crystal & space group & case & method & result & expt. \\
\hline
rhombohedral GeBi$_2$Te$_4$ & #166 & -3% biaxial strain in the (0001) plane & rVV10 & a-axis lattice constant 4.302 Å; unit-cell parameter c 43.20 Å; density 7.202 g cm⁻³; nearest-neighbor distance averaged over all atoms 3.059 Å; shortest bond length from Te to its first coordination sphere 3.028 Å; longest Te–X distance (X = first-shell neighbor) 3.301 Å & unstrained GeBi2Te4 (hexagonal, R-3m): density = 7.54 g/cm³; unstrained GeBi2Te4 (trigonal, R-3m): a = 4.318, c = 41.259 Å (XRD) \\
monoclinic Ta$_4$Co$_6$RhCu intermetallic & #8 & at 3 GPa & PBEsol & a-axis lattice constant 8.338 Å; lattice constant b 4.744 Å; unit-cell parameter c 7.636 Å; density 13.68 g cm⁻³; nearest-neighbor distance averaged over all atoms 2.460 Å; shortest bond length from Ta to its first coordination sphere 2.659 Å & - \\
monoclinic In$_2$GeSiO$_7$ & #8 & - & r2SCAN & a-axis lattice constant 6.657 Å; lattice constant b 8.746 Å; unit-cell parameter c 4.838 Å; density 5.341 g cm⁻³; nearest-neighbor distance averaged over all atoms 1.757 Å; angle β between the conventional lattice vectors a and c 102.4 degrees & - \\
trigonal Tl$_2$Cr$_4$O$_9$ (thallium chromium oxide) & #165 & - & PBE+U & a-axis lattice constant 5.341 Å; unit-cell parameter c 14.29 Å & - \\
trigonal In$_8$Te$_2$Se$_3$S$_3$ & #156 & -1.6% uniaxial strain along [1-100] & PBE+D3(BJ) & a-axis lattice constant 4.008 Å; unit-cell parameter c 33.53 Å; density 5.309 g cm⁻³; nearest-neighbor distance averaged over all atoms 2.655 Å; shortest bond length from Se to its first coordination sphere 2.654 Å; longest Se–X distance (X = first-shell neighbor) 2.666 Å & - \\
monoclinic MnPt$_3$O$_8$ (manganese platinum oxide) & #12 & - & PBE & a-axis lattice constant 8.948 Å; lattice constant b 6.227 Å; unit-cell parameter c 4.603 Å; density 9.946 g cm⁻³; nearest-neighbor distance averaged over all atoms 1.962 Å; angle β between the conventional lattice vectors a and c 90.12 degrees & - \\
FeSi-type ruthenium monosilicide & - & - & LDA & a-axis lattice constant 4.664 Å; density 8.456 g cm⁻³; nearest-neighbor distance averaged over all atoms 2.364 Å; shortest Ru nearest-neighbor distance 2.364 Å & a = 4.7 Å (cubic, T^4), density = 8.25 g/cm³ (FeSi type) \\
trigonal ordered Mg$_{0.25}$Zn$_{0.75}$O & #156 & -2.4% biaxial strain in the (0001) plane & PBE & a-axis lattice constant 3.213 Å; unit-cell parameter c 10.75 Å; density 4.912 g cm⁻³; nearest-neighbor distance averaged over all atoms 1.981 Å; shortest bond length from Mg to its first coordination sphere 1.962 Å; longest Mg–X distance (X = first-shell neighbor) 1.986 Å & - \\
ZrPtSn & F-43m & - & PBEsol & a-axis lattice constant 6.336 Å; density 10.57 g cm⁻³; nearest-neighbor distance averaged over all atoms 2.744 Å & - \\
trigonal Al$_2$B$_4$N$_3$P$_3$ & #156 & - & rev-vdW-DF2 & a-axis lattice constant 3.010 Å; unit-cell parameter c 18.30 Å; density 2.684 g cm⁻³; nearest-neighbor distance averaged over all atoms 1.824 Å & - \\
hcp magnesium & - & at 1 GPa & PBE & a-axis lattice constant 3.173 Å; unit-cell parameter c 5.126 Å; density 1.806 g cm⁻³; nearest-neighbor distance averaged over all atoms 3.150 Å; shortest bond length from Mg to its first coordination sphere 3.150 Å; longest Mg–X distance (X = first-shell neighbor) 3.173 Å & Mg (HCP, P63/mmc) at ambient pressure: density = 1.74 g/cm³ (298 K); Mg (hex, P63/mmc) at ambient pressure: a = 3.21 Å \\
orthorhombic CoFe intermetallic & #38 & +1.2% biaxial strain in the (100) plane & PBEsol & a-axis lattice constant 3.924 Å; lattice constant b 2.819 Å; unit-cell parameter c 11.99 Å; density 8.625 g cm⁻³; nearest-neighbor distance averaged over all atoms 2.416 Å; shortest bond length from Co to its first coordination sphere 2.416 Å & unstrained CoFe (phase not stated): density = 8.3 g/cm³ (Permendur, nominal 50% Co) \\
filled skutterudite Os$_4$CeP$_{12}$ & - & - & LDA & a-axis lattice constant 8.008 Å; density 8.230 g cm⁻³; nearest-neighbor distance averaged over all atoms 2.357 Å & a = 8.063 Å (X-ray diffraction) \\
orthorhombic NbNBr & #31 & +1.5% uniaxial strain along [100] & r2SCAN+D3(BJ) & a-axis lattice constant 3.289 Å; lattice constant b 7.931 Å; unit-cell parameter c 4.932 Å; density 4.822 g cm⁻³; nearest-neighbor distance averaged over all atoms 2.131 Å; shortest bond length from N to its first coordination sphere 1.864 Å & - \\
In2GaAlO6 & P-6m2 & +1.6% uniaxial strain along [0001] & PBEsol & a-axis lattice constant 3.278 Å; unit-cell parameter c 12.18 Å; density 6.190 g cm⁻³; nearest-neighbor distance averaged over all atoms 1.973 Å; shortest bond length from Ga to its first coordination sphere 1.892 Å; longest Ga–X distance (X = first-shell neighbor) 1.998 Å & - \\
tetragonal ZnCu$_2$GeTe$_4$ & #121 & +0.5% biaxial strain in the (001) plane & r2SCAN & a-axis lattice constant 6.056 Å; unit-cell parameter c 11.92 Å; density 5.894 g cm⁻³; nearest-neighbor distance averaged over all atoms 2.583 Å; shortest bond length from Zn to its first coordination sphere 2.673 Å; longest Zn–X distance (X = first-shell neighbor) 2.673 Å & unstrained ZnCu2GeTe4 (stannite, I-42m): density = 6.067 g/cm³ (300 K, X-ray); unstrained ZnCu2GeTe4 (I-42m): a = 5.99 Å (powder) \\